Simulation summary

tetragonal perovskite KNbO3, +2.4% uniaxial strain along [100]; CHGNet 0.3.0+D3(BJ) (machine-learned potential); mean atomic volume 13 A^3/atom [lab value: unstrained KNbO3 (P4mm): volume = 12.98 Å³/atom (diffraction)]
A15 V3Ga, at 4 GPa; PBE; mean atomic volume 13 A^3/atom
SiWO5 (space group #107); r2SCAN+D3(BJ); mean atomic volume 15 A^3/atom
Cd3SiO (space group #221); PBE; mean atomic volume 20 A^3/atom
TiSiO4 (space group #216); r²SCAN; mean atomic volume 21 A^3/atom
Ni6Ge2P (space group #189); LDA; mean atomic volume 11 A^3/atom
rubidium telluride Rb2Te (space group #194), at 3 GPa; LDA; mean atomic volume 34 A^3/atom
ZnPbSTe (space group #160); PBEsol; mean atomic volume 25 A^3/atom
intermetallic CuIn (space group #166); PBEsol; mean atomic volume 17 A^3/atom
intermetallic LiMg (space group #187), -1.5% biaxial strain in the (10-10) plane; PBE; mean atomic volume 21 A^3/atom
B1 LaP; PBE; mean atomic volume 28 A^3/atom [lab value: volume = 27.34 Å³/atom (diffraction)]
ordered Hf0.2Zr0.6Ti0.2N (space group #8); r²SCAN; mean atomic volume 12 A^3/atom
intermetallic CeLaFe2Pb2 (space group #99); PET-OMat-S (machine-learned potential); mean atomic volume 25 A^3/atom
silver lithium tantalum sulfide AgLiTa2S6 (space group #65), at 3 GPa; PET-OMAD-S (machine-learned potential); mean atomic volume 19 A^3/atom
ZnTiBr6 (space group R-3); LDA; mean atomic volume 24 A^3/atom
magnesium zinc oxide Mg2ZnO3 (space group #164), +0.8% uniaxial strain along [1-100]; r²SCAN; mean atomic volume 9 A^3/atom
cubic perovskite SrHfO3; PBEsol; mean atomic volume 14 A^3/atom
PtPb4 (space group P4/nbm); PBEsol; mean atomic volume 27 A^3/atom [lab value: volume = 26.55 Å³/atom (diffraction)]
PbHg4Se5 (space group Imm2); MACE-MPA-0 (machine-learned potential); mean atomic volume 33 A^3/atom
strontium lead tin oxide Sr6PbSnO2 (space group #123), -2% uniaxial strain along [100]; MACE-MPA-0+D3(BJ) (machine-learned potential); mean atomic volume 26 A^3/atom
CdSbAlS4 (space group #82), at 3 GPa; PBE; mean atomic volume 24 A^3/atom
MoVP2F2 (space group P-6m2); rev-vdW-DF2; mean atomic volume 14 A^3/atom
intermetallic Ag4CuInSn2 (space group #6); PET-OMat-S (machine-learned potential); mean atomic volume 20 A^3/atom
L12 PtFe3 (space group #221); PET-OMat-S (machine-learned potential); mean atomic volume 13 A^3/atom [lab value: volume = 12.97 Å³/atom (diffraction)]
MoNbCN (space group R3m); PBE; mean atomic volume 11 A^3/atom
ordered Hf0.25Zr0.75O2 (space group #15); PBEsol; mean atomic volume 11 A^3/atom
ScGe2SbS5 (space group #156); rev-vdW-DF2; mean atomic volume 21 A^3/atom
ordered Y3In0.5Al0.5N4 (space group #12); PBEsol; mean atomic volume 13 A^3/atom
magnesium zinc oxide MgZn2O3 (space group #36); rigid-ion Morse (force field); mean atomic volume 12 A^3/atom
SbVAs2Br2 (space group #187); PBE+D3(BJ); mean atomic volume 24 A^3/atom
CsMnI3 (space group P63/mmc), -3.6% biaxial strain in the (0001) plane; CHGNet 0.3.0 (machine-learned potential); mean atomic volume 40 A^3/atom [lab value: unstrained CsMnI3 (P63/mmc): volume = 40.42 Å³/atom (diffraction)]
BaMoP2O8 (space group C2/m), +1% uniaxial strain along [001]; MACE-MPA-0 (machine-learned potential); mean atomic volume 15 A^3/atom [lab value: unstrained BaMoP2O8 (C2/m): volume = 14.06 Å³/atom (diffraction)]